DFT-PBEsol run on Li2SrNb2O7 (space group I4/mmm), +2% biaxial strain in the (001) plane, other dimensions held finished: mean NN distance = 2.047 angstrom, shortest Sr–X distance (X in the first shell) = 2.760 angstrom, distance from Sr to its farthest first-shell neighbor = 2.848 angstrom
SevenNet-0 (machine-learned potential) run on Hf3WC4 (space group R-3m) finished: lowest ω_opt(Γ) (< 0 if imaginary) = 60.03 cm⁻¹
DFT-PBEsol run on CaWO3 (space group Pm-3m) (remark: without LO-TO splitting) finished: highest-frequency Γ mode without LO–TO splitting = 717 cm⁻¹
EAM (force field) run on L11 CoPt (space group R-3m) finished: mean atomic volume = 12.9 Å^3/atom; vs experiment: CoPt (P4/mmm): volume 13.34 Å³/atom (diffraction)
PBE+D3(BJ) run on NbMo3Se8 (space group Pmm2), +3% uniaxial strain along [001] (remark: doubtful) finished: density of states within about 0.4 eV of the Fermi energy = 0.271 states/eV per atom
DFT-PBE run on ZnPbO2, sheet (remark: without LO-TO splitting) finished: highest-frequency Γ mode without LO–TO splitting = 485 cm⁻¹
DFT-PBEsol run on Ta2Mo2Co11Ni (space group Amm2), -2.25% biaxial strain in the (001) plane, other dimensions held finished: density of states within about 0.4 eV of the Fermi energy = 0.862 states/eV per atom, electron spin polarization in an energy window around EF = -3.98 %, maximum site-projected spin moment = 0.217 μ_B, average in-plane stress (σxx + σyy)/2 (tensile > 0) = -16.66 GPa
DFT-PBEsol run on diniobium pentoxide (Nb2O5) (space group Cmmm), -0.8% uniaxial strain along [100] finished: mean atomic volume = 13.7 Å^3/atom; vs experiment: unstrained Nb2O5 (C2/c): volume 11.91 Å³/atom (diffraction)
DFT-PBEsol run on Ba3ZrHf2O9 (space group P-3m1) finished: calculated band gap Eg = 3.43 eV
DFT-HSE06 run on 3C-carborundum (space group F-43m) finished: calculated minimum direct band gap = 5.720 eV; vs experiment: smallest direct gap 6.0 eV (cubic, 300 K)
MACE-MPA-0 (machine-learned potential) run on ordered HgS0.5Se0.5 (space group P-4m2), -0.5% biaxial strain in the (001) plane finished: mean atomic volume = 29.0 Å^3/atom
DFT-PBEsol run on ordered In0.5Ga0.5P (space group Cm), +0.75% uniaxial strain along [100] finished: reciprocal of the direction-averaged inverse hole effective mass = 0.169 mₑ
PBE+D3(BJ) run on AlBNAs (space group P-6m2) finished: Voigt–Reuss–Hill shear modulus = 46.06 GPa, isotropic Young's modulus in the Voigt–Reuss–Hill (VRH) scheme = 116.1 GPa, elastic constant C11 = 400.5 GPa, elastic constant C12 = 144.2 GPa, elastic constant C13 = 5.25 GPa
DFT-PBE run on MgScAlO4 (space group R3m), +1% biaxial strain in the (0001) plane (remark: without LO-TO splitting) finished: highest-frequency Γ mode without LO–TO splitting = 706 cm⁻¹; vs experiment: unstrained MgScAlO4 (alloy, R-3m): highest zone-centre phonon 840 cm⁻¹ (polarised Raman scattering)
rev-vdW-DF2 run on SnSSe (space group P3m1) finished: mean atomic volume = 24.6 Å^3/atom
vdW-DF-cx run on Al4N3As (space group P3m1) (remark: doubtful: it includes the strain energy of another functional's geometry) finished: formation enthalpy = -0.81 eV atom⁻¹
DFT-r2SCAN run on MgLaInO4 (space group I4mm) finished: mean atomic volume = 12.6 Å^3/atom
DFT-PBEsol run on In3P2As (space group P3m1) finished: compression modulus = 62 GPa
DFT-r2SCAN run on silicon(IV) oxide (SiO2) (space group P6522) finished: calculated band gap Eg = 6.37 eV; vs experiment: SiO2 (phase not stated): band gap 9.0 eV (indirect)
SevenNet-l3i5 (machine-learned potential) run on CrFeB2 (space group I41md), -1% uniaxial strain along [110] finished: mean atomic volume = 8.2 Å^3/atom
rev-vdW-DF2 run on MnI2 (space group C2/m), +0.8% uniaxial strain along [010] finished: a = 7.096 angstrom, lattice parameter b = 4.117 angstrom, lattice constant c = 6.732 angstrom, density ρ = 5.213 g/cc, mean NN distance = 2.884 angstrom, shortest Mn–X distance (X in the first shell) = 2.884 angstrom; vs experiment: unstrained MnI2 (CdI2 type, P-3m1): density 5.01 g/cm³ (from X-ray lattice parameters, X-ray diffraction)
DFT-PBEsol run on TiTaB2 (space group R-3m) finished: formation enthalpy = -0.54 eV atom⁻¹
DFT-PBE run on ordered MgGe0.5Si0.5O3 (space group R3) finished: reciprocal of the direction-averaged inverse hole effective mass = 2.198 mₑ
rev-vdW-DF2 run on ordered W0.5Mo0.5Se2 (space group P-3m1) finished: mean atomic volume = 20.6 Å^3/atom
DFT (LDA) run on SnGeBi2S5 (space group R3m) finished: formation enthalpy = -0.44 eV atom⁻¹
DFT-PBE run on PtCu4 (space group Immm) (remark: doubtful: it includes the strain energy of another functional's geometry) finished: formation enthalpy = -0.06 eV atom⁻¹
DFT-PBE run on HfSiC2 (space group P3m1) finished: mean atomic volume = 13.3 Å^3/atom
DFT-r2SCAN run on samarium sesquisulfide (Sm2S3) (space group Pnma) finished: maximum site-projected spin moment = 5.172 μ_B
GFN1-xTB (tight binding) run on ordered Sn0.1Si0.4Ge0.5 (space group I-4m2) finished: Voigt–Reuss–Hill shear modulus = 33.86 GPa, isotropic Young's modulus in the Voigt–Reuss–Hill (VRH) scheme = 88.14 GPa, elastic constant C11 = 126.6 GPa, elastic constant C12 = 39.08 GPa, elastic constant C13 = 57.08 GPa
DFT (LDA) run on Y2O2Se (space group I4/mmm) finished: calculated band gap Eg = 2.13 eV
DFT-PBE run on VTaSe4 (space group P-6m2) finished: density of states within about 0.2 eV of the Fermi energy = 0.527 states/eV per atom, electron spin polarization in an energy window around EF = -9.78 %, maximum site-projected spin moment = 1.275 μ_B
DFT-PBE run on LaLuH6 (space group R-3m) (remark: doubtful) finished: density of states within about 0.2 eV of the Fermi energy = 0.029 states/eV per atom